Calculated properties

At the HSE level, Mg₄VO₅ (space group I4/m) (remark: without scattering by spins) shows a κ_L along a at 300 K (HSE06, BTE) of 31.92 W/(m K), a HSE06-BTE κ_l ∥ b at 300 K of 31.92 W/(m K), a lattice part of the thermal conductivity parallel to c at 300 K (Boltzmann transport theory, HSE06 hybrid DFT) of 33.04 W/(m K), a HSE06-BTE average κ_lat at 300 K with no isotope scattering of 33.81 W/(m K) and a phonon thermal conductivity in the direction of highest conductivity at 300 K from HSE06 Boltzmann transport calculations of 33.04 W/(m K). According to HSE, α-zirconium(IV) sulfate has a κ_L along a at 300 K (HSE06, BTE) of 1.27 W/(m K), a HSE06-BTE κ_l ∥ b at 300 K of 1.57 W/(m K), a lattice part of the thermal conductivity parallel to c at 300 K (Boltzmann transport theory, HSE06 hybrid DFT) of 1.13 W/(m K), a Λ at κ_cum/κ_L = 0.5 (HSE06 phonon BTE, 300 K) of 2.5 nm, a HSE06-BTE average κ_lat at 300 K with no isotope scattering of 1.34 W/(m K) and a HSE06-BTE ratio of four-phonon to total scattering for heat-conducting modes at T = 300 K of 34.1 %. According to HSE, corundum-type gallium(III) oxide has a κ_L along a at 300 K (HSE06, BTE) of 13.55 W/(m K), a HSE06-BTE κ_l ∥ b at 300 K of 13.55 W/(m K), a lattice part of the thermal conductivity parallel to c at 300 K (Boltzmann transport theory, HSE06 hybrid DFT) of 16.18 W/(m K), a Λ at κ_cum/κ_L = 0.5 (HSE06 phonon BTE, 300 K) of 52.7 nm, a HSE06-BTE average κ_lat at 300 K with no isotope scattering of 14.54 W/(m K) and a HSE06-BTE ratio of four-phonon to total scattering for heat-conducting modes at T = 300 K of 5.0 %. Experimentally, Ga2O3 (β, C2/m) has a thermal conductivity of 21 W/(m K). At the HSE level, CaLa₂CoO₆ (space group R-3) (remark: without scattering by spins) shows a κ_L along a at 300 K (HSE06, BTE) of 2.25 W/(m K), a HSE06-BTE κ_l ∥ b at 300 K of 2.19 W/(m K), a lattice part of the thermal conductivity parallel to c at 300 K (Boltzmann transport theory, HSE06 hybrid DFT) of 2.22 W/(m K), a HSE06-BTE average κ_lat at 300 K with no isotope scattering of 2.27 W/(m K) and a phonon thermal conductivity in the direction of highest conductivity at 300 K from HSE06 Boltzmann transport calculations of 2.38 W/(m K). At the HSE level, CdAl₁₀O₁₆ (space group R3m) shows a κ_L along a at 300 K (HSE06, BTE) of 9.47 W/(m K), a HSE06-BTE κ_l ∥ b at 300 K of 9.47 W/(m K), a lattice part of the thermal conductivity parallel to c at 300 K (Boltzmann transport theory, HSE06 hybrid DFT) of 11.53 W/(m K), a Λ at κ_cum/κ_L = 0.5 (HSE06 phonon BTE, 300 K) of 67.3 nm, a HSE06-BTE average κ_lat at 300 K with no isotope scattering of 10.25 W/(m K) and a HSE06-BTE ratio of four-phonon to total scattering for heat-conducting modes at T = 300 K of 4.0 %. According to HSE, BaCuScS₃ (space group Cmcm) has a κ_L along a at 300 K (HSE06, BTE) of 4.08 W/(m K), a HSE06-BTE κ_l ∥ b at 300 K of 2.16 W/(m K), a lattice part of the thermal conductivity parallel to c at 300 K (Boltzmann transport theory, HSE06 hybrid DFT) of 2.46 W/(m K), a Λ at κ_cum/κ_L = 0.5 (HSE06 phonon BTE, 300 K) of 14.9 nm, a HSE06-BTE average κ_lat at 300 K with no isotope scattering of 2.92 W/(m K) and a HSE06-BTE ratio of four-phonon to total scattering for heat-conducting modes at T = 300 K of 9.1 %. At the HSE level, InGeO3 (space group P-31m) shows a κ_L along a at 300 K (HSE06, BTE) of 22.07 W/(m K), a HSE06-BTE κ_l ∥ b at 300 K of 22.07 W/(m K), a lattice part of the thermal conductivity parallel to c at 300 K (Boltzmann transport theory, HSE06 hybrid DFT) of 17.05 W/(m K), a Λ at κ_cum/κ_L = 0.5 (HSE06 phonon BTE, 300 K) of 226.9 nm, a HSE06-BTE average κ_lat at 300 K with no isotope scattering of 20.59 W/(m K) and a HSE06-BTE ratio of four-phonon to total scattering for heat-conducting modes at T = 300 K of 4.7 %. According to HSE, PaVO₅ (space group C2/c) has a κ_L along a at 300 K (HSE06, BTE) of 3.15 W/(m K), a HSE06-BTE κ_l ∥ b at 300 K of 1.12 W/(m K), a lattice part of the thermal conductivity parallel to c at 300 K (Boltzmann transport theory, HSE06 hybrid DFT) of 3.15 W/(m K), a Λ at κ_cum/κ_L = 0.5 (HSE06 phonon BTE, 300 K) of 14.3 nm, a HSE06-BTE average κ_lat at 300 K with no isotope scattering of 2.53 W/(m K) and a HSE06-BTE ratio of four-phonon to total scattering for heat-conducting modes at T = 300 K of 30.6 %. At the HSE level, Li2Si2O5 (space group Ccc2) shows a κ_L along a at 300 K (HSE06, BTE) of 8.00 W/(m K), a HSE06-BTE κ_l ∥ b at 300 K of 6.44 W/(m K), a lattice part of the thermal conductivity parallel to c at 300 K (Boltzmann transport theory, HSE06 hybrid DFT) of 10.24 W/(m K), a Λ at κ_cum/κ_L = 0.5 (HSE06 phonon BTE, 300 K) of 59.0 nm, a HSE06-BTE average κ_lat at 300 K with no isotope scattering of 8.28 W/(m K) and a HSE06-BTE ratio of four-phonon to total scattering for heat-conducting modes at T = 300 K of 15.3 %. At the HSE level, BaNi₂(AsO₄)₂ (space group R-3) (remark: without scattering by spins) shows a κ_L along a at 300 K (HSE06, BTE) of 2.77 W/(m K), a HSE06-BTE κ_l ∥ b at 300 K of 2.77 W/(m K), a lattice part of the thermal conductivity parallel to c at 300 K (Boltzmann transport theory, HSE06 hybrid DFT) of 1.21 W/(m K), a HSE06-BTE average κ_lat at 300 K with no isotope scattering of 2.26 W/(m K) and a phonon thermal conductivity in the direction of highest conductivity at 300 K from HSE06 Boltzmann transport calculations of 2.77 W/(m K). According to HSE, CdAlBiTe (space group R3m) has a κ_L along a at 300 K (HSE06, BTE) of 7.65 W/(m K), a HSE06-BTE κ_l ∥ b at 300 K of 7.65 W/(m K), a lattice part of the thermal conductivity parallel to c at 300 K (Boltzmann transport theory, HSE06 hybrid DFT) of 6.62 W/(m K), a Λ at κ_cum/κ_L = 0.5 (HSE06 phonon BTE, 300 K) of 105.3 nm, a HSE06-BTE average κ_lat at 300 K with no isotope scattering of 7.40 W/(m K) and a HSE06-BTE ratio of four-phonon to total scattering for heat-conducting modes at T = 300 K of 20.9 %. According to HSE, ordered Sc₃.₅In₁.₅N (space group Cmmm) (remark: without scattering by electrons; metallic, and in good metals electrons carry most of the heat; the lattice part leaves out scattering by electrons, so may be too high) has a κ_L along a at 300 K (HSE06, BTE) of 8.96 W/(m K), a HSE06-BTE κ_l ∥ b at 300 K of 4.46 W/(m K), a lattice part of the thermal conductivity parallel to c at 300 K (Boltzmann transport theory, HSE06 hybrid DFT) of 9.38 W/(m K), a HSE06-BTE average κ_lat at 300 K with no isotope scattering of 7.62 W/(m K) and a phonon thermal conductivity in the direction of highest conductivity at 300 K from HSE06 Boltzmann transport calculations of 9.38 W/(m K). At the HSE level, Cd4ZnTe5 (space group R3m) shows a κ_L along a at 300 K (HSE06, BTE) of 4.62 W/(m K), a HSE06-BTE κ_l ∥ b at 300 K of 4.62 W/(m K), a lattice part of the thermal conductivity parallel to c at 300 K (Boltzmann transport theory, HSE06 hybrid DFT) of 4.45 W/(m K), a Λ at κ_cum/κ_L = 0.5 (HSE06 phonon BTE, 300 K) of 127.4 nm, a HSE06-BTE average κ_lat at 300 K with no isotope scattering of 4.62 W/(m K) and a HSE06-BTE ratio of four-phonon to total scattering for heat-conducting modes at T = 300 K of 20.7 %. According to HSE, CuZn₃InS₅ (space group P1) has a κ_L along a at 300 K (HSE06, BTE) of 12.50 W/(m K), a HSE06-BTE κ_l ∥ b at 300 K of 11.18 W/(m K), a lattice part of the thermal conductivity parallel to c at 300 K (Boltzmann transport theory, HSE06 hybrid DFT) of 10.92 W/(m K), a Λ at κ_cum/κ_L = 0.5 (HSE06 phonon BTE, 300 K) of 282.6 nm, a HSE06-BTE average κ_lat at 300 K with no isotope scattering of 11.62 W/(m K) and a HSE06 four-phonon scattering fraction for heat-carrying modes at 300 K of 15.2 %. According to HSE, spinel zinc gallate has a κ_L along a at 300 K (HSE06, BTE) of 23.34 W/(m K), a HSE06-BTE κ_l ∥ b at 300 K of 23.34 W/(m K), a lattice part of the thermal conductivity parallel to c at 300 K (Boltzmann transport theory, HSE06 hybrid DFT) of 23.34 W/(m K), a Λ at κ_cum/κ_L = 0.5 (HSE06 phonon BTE, 300 K) of 182.0 nm, a HSE06-BTE average κ_lat at 300 K with no isotope scattering of 23.70 W/(m K) and a HSE06-BTE ratio of four-phonon to total scattering for heat-conducting modes at T = 300 K of 4.2 %. In experiments on it, the thermal conductivity is 22.1 W/(m K) (spinel, single crystal, 298 K) and the thermal conductivity is 22.1 W/(m K) (single crystal, 295 K, laser flash diffusivity). At the HSE level, ordered CuAlSe₀.₅S₁.₅ (space group C2) shows a κ_L along a at 300 K (HSE06, BTE) of 5.76 W/(m K), a HSE06-BTE κ_l ∥ b at 300 K of 5.24 W/(m K), a lattice part of the thermal conductivity parallel to c at 300 K (Boltzmann transport theory, HSE06 hybrid DFT) of 5.75 W/(m K), a Λ at κ_cum/κ_L = 0.5 (HSE06 phonon BTE, 300 K) of 195.8 nm, a HSE06-BTE average κ_lat at 300 K with no isotope scattering of 5.58 W/(m K) and a HSE06-BTE ratio of four-phonon to total scattering for heat-conducting modes at T = 300 K of 13.4 %. At the HSE level, AgAl₃As₂Se₂ (space group P-4m2) shows a κ_L along a at 300 K (HSE06, BTE) of 4.14 W/(m K), a HSE06-BTE κ_l ∥ b at 300 K of 4.14 W/(m K), a lattice part of the thermal conductivity parallel to c at 300 K (Boltzmann transport theory, HSE06 hybrid DFT) of 1.36 W/(m K), a Λ at κ_cum/κ_L = 0.5 (HSE06 phonon BTE, 300 K) of 16.9 nm, a HSE06-BTE average κ_lat at 300 K with no isotope scattering of 3.23 W/(m K) and a HSE06-BTE ratio of four-phonon to total scattering for heat-conducting modes at T = 300 K of 21.4 %. At the HSE level, ordered Ga₀.₅Al₁.₅O₃ (space group P-1) shows a κ_L along a at 300 K (HSE06, BTE) of 21.21 W/(m K), a HSE06-BTE κ_l ∥ b at 300 K of 24.16 W/(m K), a lattice part of the thermal conductivity parallel to c at 300 K (Boltzmann transport theory, HSE06 hybrid DFT) of 18.66 W/(m K), a Λ at κ_cum/κ_L = 0.5 (HSE06 phonon BTE, 300 K) of 94.0 nm, a HSE06-BTE average κ_lat at 300 K with no isotope scattering of 21.57 W/(m K) and a HSE06-BTE ratio of four-phonon to total scattering for heat-conducting modes at T = 300 K of 2.7 %. According to HSE, orthorhombic ZnSnN2 (space group Pna21) has a κ_L along a at 300 K (HSE06, BTE) of 45.68 W/(m K), a HSE06-BTE κ_l ∥ b at 300 K of 44.26 W/(m K), a lattice part of the thermal conductivity parallel to c at 300 K (Boltzmann transport theory, HSE06 hybrid DFT) of 47.87 W/(m K), a Λ at κ_cum/κ_L = 0.5 (HSE06 phonon BTE, 300 K) of 262.7 nm, a HSE06-BTE average κ_lat at 300 K with no isotope scattering of 52.87 W/(m K) and a HSE06-BTE ratio of four-phonon to total scattering for heat-conducting modes at T = 300 K of 4.8 %. At the HSE level, ErZn3P3 (space group P63/mmc) shows a κ_L along a at 300 K (HSE06, BTE) of 4.90 W/(m K), a HSE06-BTE κ_l ∥ b at 300 K of 4.90 W/(m K), a lattice part of the thermal conductivity parallel to c at 300 K (Boltzmann transport theory, HSE06 hybrid DFT) of 1.09 W/(m K), a Λ at κ_cum/κ_L = 0.5 (HSE06 phonon BTE, 300 K) of 15.0 nm, a HSE06-BTE average κ_lat at 300 K with no isotope scattering of 3.72 W/(m K) and a HSE06-BTE ratio of four-phonon to total scattering for heat-conducting modes at T = 300 K of 14.9 %. According to HSE, Sc₂O₂Se (space group P6₃/mmc) has a κ_L along a at 300 K (HSE06, BTE) of 13.00 W/(m K), a HSE06-BTE κ_l ∥ b at 300 K of 13.00 W/(m K), a lattice part of the thermal conductivity parallel to c at 300 K (Boltzmann transport theory, HSE06 hybrid DFT) of 12.41 W/(m K), a Λ at κ_cum/κ_L = 0.5 (HSE06 phonon BTE, 300 K) of 25.5 nm, a HSE06-BTE average κ_lat at 300 K with no isotope scattering of 13.22 W/(m K) and a HSE06-BTE ratio of four-phonon to total scattering for heat-conducting modes at T = 300 K of 4.2 %. According to HSE, hexagonal YGaO₃ (space group P6₃cm) has a κ_L along a at 300 K (HSE06, BTE) of 8.75 W/(m K), a HSE06-BTE κ_l ∥ b at 300 K of 8.75 W/(m K), a lattice part of the thermal conductivity parallel to c at 300 K (Boltzmann transport theory, HSE06 hybrid DFT) of 13.48 W/(m K), a Λ at κ_cum/κ_L = 0.5 (HSE06 phonon BTE, 300 K) of 89.9 nm, a HSE06-BTE average κ_lat at 300 K with no isotope scattering of 10.43 W/(m K) and a HSE06-BTE ratio of four-phonon to total scattering for heat-conducting modes at T = 300 K of 4.0 %. According to HSE, Cs2ThTe3 (space group C2/m) has a κ_L along a at 300 K (HSE06, BTE) of 0.47 W/(m K), a HSE06-BTE κ_l ∥ b at 300 K of 0.37 W/(m K), a lattice part of the thermal conductivity parallel to c at 300 K (Boltzmann transport theory, HSE06 hybrid DFT) of 0.36 W/(m K), a Λ at κ_cum/κ_L = 0.5 (HSE06 phonon BTE, 300 K) of 4.2 nm, a HSE06-BTE average κ_lat at 300 K with no isotope scattering of 0.39 W/(m K) and a HSE06-BTE ratio of four-phonon to total scattering for heat-conducting modes at T = 300 K of 25.5 %. According to HSE, cubic antiperovskite Mg₃SbN has a κ_L along a at 300 K (HSE06, BTE) of 8.85 W/(m K), a HSE06-BTE κ_l ∥ b at 300 K of 8.85 W/(m K), a lattice part of the thermal conductivity parallel to c at 300 K (Boltzmann transport theory, HSE06 hybrid DFT) of 8.85 W/(m K), a Λ at κ_cum/κ_L = 0.5 (HSE06 phonon BTE, 300 K) of 21.5 nm, a HSE06-BTE average κ_lat at 300 K with no isotope scattering of 9.10 W/(m K) and a HSE06-BTE ratio of four-phonon to total scattering for heat-conducting modes at T = 300 K of 9.4 %.